Computed values

We ran GGA-PBEsol on AuRbF$_{6}$ (No. 148) and found that its harmonic mean of the directional hole effective masses is 4.538 m_0.
We ran mTASK on InSiO$_{3}$ (No. 162) and found that its harmonic mean of the directional hole effective masses is 1.037 m_0.
When inverse perovskite InSc$_{3}$N (+1.2% isotropic strain within the (111) plane) is calculated with r²SCAN-L, the electronic density of states near the Fermi level (within about 0.2 eV) is 0.519 states/eV per atom, the strain-induced change in total energy is 3.481 meV/atom and the average in-plane stress (tensile positive) is 2.963 GPa.
When PdPtCo$_{6}$ (No. 123) is calculated with GGA-PBEsol, the V/N is 11.6 Å^3/atom.
When Mg$_{2}$AsBiO$_{6}$ (No. 146) (fixed Mg$_{2}$ScBiO$_{6}$ cell) is calculated with GGA-PBEsol, the Debye temperature from elastic constants is 477.4 K.
We ran PBEsol+U on Ga$_{2}$ZnGd$_{9}$ (No. 65) and found that its electronic density of states near the Fermi level (within about 0.4 eV) is 1.071 states/eV per atom, its DOS spin polarization near E$_{F}$ is 8.67 % and its max. atomic spin moment m$_{s}$ is 7.747 μ_B.
We ran PBEsol+D3 on TlRb$_{4}$H$_{5}$ (No. 166) (remark: doubtful: it includes the strain energy of another functional's geometry) and found that its heat of formation is -0.18 eV atom⁻¹.
When Pt$_{5}$PdB$_{2}$ (No. 71) (fixed PdNi$_{5}$B$_{2}$ cell) is calculated with HISS, the electronic density of states near the Fermi level (within about 0.2 eV) is 0.280 states/eV per atom.
We ran SCAN on LaPtSbO6 (P312) (-2.4% biaxial strain in the (10-10) plane, other dimensions held) and found that its calculated minimum direct band gap is 3.144 eV.
We ran SevenNet-l3i5 (machine-learned potential) on AlInScN$_{3}$ (No. 156) (+2.4% strain along [0001], no Poisson relaxation) and found that its strain-induced change in total energy is 4.890 meV/atom and its uniaxial tensile stress (negative in compression) is 4.736 GPa.
We ran GGA-PBEsol on Al$_{3}$CuP$_{2}$Se$_{2}$ (No. 115) and found that its harmonic mean of the directional hole effective masses is 0.511 m_0, its VRH shear modulus G is 35.49 GPa, its isotropic Young's modulus in the Voigt–Reuss–Hill (VRH) scheme is 92.61 GPa, its single-crystal elastic constant C11 is 136.6 GPa and its single-crystal elastic constant C12 is 38.16 GPa.
We ran GGA-PBEsol on PtCo$_{3}$Fe (No. 11) (+1.5% isotropic strain within the (001) plane) and found that its V/N is 11.8 Å^3/atom.
When CH$_{4}$N$_{2}$O (No. 62) is calculated with HSE06+D3, the calculated minimum direct band gap is 6.904 eV.
We ran DD-PBE0 on Ag$_{2}$B$_{2}$S$_{3}$Se (No. 1) (ordered P1 structure with 42% unlike-atom pairs) and found that its calculated electronic band gap is 2.60 eV.
When Ni$_{3}$CoMn$_{4}$ (No. 42) is calculated with r²SCAN, the heat of formation is -0.13 eV atom⁻¹.
We ran AM05 on La$_{2}$SSe$_{2}$ (No. 12) (remark: doubtful) and found that its harmonic mean of the directional hole effective masses is 0.934 m_0.
When Ti$_{6}$C$_{5}$N (No. 12) is calculated with r²SCAN, the electronic density of states near the Fermi level (within about 0.4 eV) is 0.181 states/eV per atom.
We ran SevenNet-0 (machine-learned potential) on Al$_{3}$Ga$_{4}$PAs$_{6}$ (No. 160) and found that its bulk modulus is 66 GPa.
When InFe$_{2}$Ti (No. 123) (parallel spin configuration) is calculated with HSE, the total magnetic moment per atom is 1.02 μ_B/atom.
When CuIrO$_{4}$ (No. 65) is calculated with revTPSS, the total magnetic moment per atom is 0.16 μ_B/atom.
We ran r²SCAN+D3(BJ) on AlSbSiS (No. 156) (fixed AlAsSiS cell) and found that its electronic density of states near the Fermi level (within about 0.2 eV) is 0.106 states/eV per atom.
In the lab, unstrained BaNbO3 (Pm-3m) shows a volume of 13.18 Å³/atom (diffraction). When cubic perovskite BaNbO3 (Pm-3m) (-2% biaxial strain in the (110) plane) is calculated with rMS-RPBEl, the V/N is 13.7 Å^3/atom.
Experimentally, C6H6O4 (P21) at ambient pressure has a volume of 9.73 Å³/atom (173 K, diffraction). When C$_{6}$H$_{6}$O$_{4}$ (No. 4) (under 1 GPa pressure) is calculated with r²SCAN+D3(BJ), the V/N is 8.6 Å^3/atom.
When Ga$_{2}$In$_{5}$P$_{5}$As$_{2}$ (No. 44) is calculated with SevenNet-0+D3(BJ) (machine-learned potential), the heat of formation is -0.21 eV atom⁻¹.
When Sc$_{2}$SbS (No. 166) is calculated with RPA@r²SCAN, the heat of formation is -1.53 eV atom⁻¹.
When MoHgF$_{6}$ (No. 225) is calculated with HSE (remark: doubtful: it includes the strain energy of another functional's geometry), the structural energy difference relative to the R-3 form is -11.89 meV/atom.
When Pt$_{2}$Ag$_{5}$ (No. 139) is calculated with HSE, the V/N is 16.8 Å^3/atom.
When SnIrCoMg (No. 216) is calculated with optB86b-vdW+SOC, the electronic density of states near the Fermi level (within about 0.2 eV) is 0.490 states/eV per atom, the max. atomic spin moment m$_{s}$ is 0.403 μ_B and the maximum absolute local orbital moment is 0.010 μ_B.
When Ca2MoSeO8 (I-4) is calculated with HSE, the calculated minimum direct band gap is 5.555 eV.
Experiment gives SrMnO3 (P63/mmc) a volume of 11.64 Å³/atom (diffraction). When SrMnO3 (R-3c) is calculated with AM05 (remark: not the ground state), the V/N is 10.9 Å^3/atom.
When Ti$_{2}$ZrBa$_{3}$O$_{9}$ (No. 38) (-0.5% isotropic strain within the (001) plane) is calculated with evGW0@r²SCAN, the calculated minimum direct band gap is 4.004 eV.
We ran GGA-PBEsol on Ga$_{5}$NiLu (No. 123) (+3% isotropic strain within the (001) plane) and found that its V/N is 17.0 Å^3/atom.